Computed values

HSE06@PBE predicts that K2CaC2O6 (R-3m) has a theoretical min. direct gap of 6.148 eV. PBEsol gives GeO2 (P6222) (on the lattice of TiO2) a theoretical min. direct gap of 1.534 eV. When unstrained GeO2 (rutile, P42/mnm) is measured, the band gap is 4.6 eV (single crystal, spectroscopic ellipsometry). GW (G0W0@PBE) gives zinc-blende aluminum nitride (under biaxial strain of -2% in the (111) plane) a theoretical min. direct gap of 5.778 eV. In experiments on AlN (F-43m), the smallest direct gap is 5.93 eV (film, spectroscopic ellipsometry). HSE06@PBE gives LiInO2 (I41/amd) (+1.5% biaxial strain in the (001) plane) a theoretical min. direct gap of 3.987 eV. HSE03 gives O₈Ti₃Zr (P2) (+0.8% axial strain in the [001] direction) a theoretical min. direct gap of 4.071 eV. HSE06@PBE gives Al₅As₆In₂P (Cm) a theoretical min. direct gap of 1.933 eV. LAK predicts that Mo2S3Se (P3m1) (+3% biaxial strain in the (0001) plane, other dimensions held) has a theoretical min. direct gap of 1.079 eV. r2SCAN gives CdHgSeTe (Pmm2) (under biaxial strain of -1.5% in the (010) plane) (remark: doubtful: the gap is so narrow that the bands may be crossed or inverted) a theoretical min. direct gap of 0.107 eV. HSEsol predicts that cubic PbZrO3 (Pm-3m) (on the lattice of BaZrO3) has a theoretical min. direct gap of 3.382 eV. GW (G0W0@PBEsol) predicts that MgTe₄Y₂ (P6̄m2) (under biaxial strain of +2% in the (0001) plane) has a theoretical min. direct gap of 2.149 eV. PBEsol predicts that a sheet of SnScSbTe4 has a theoretical min. direct gap of 0.604 eV. HSE06@PBE gives Li₂NbSe₆Ta (R3) a theoretical min. direct gap of 1.565 eV.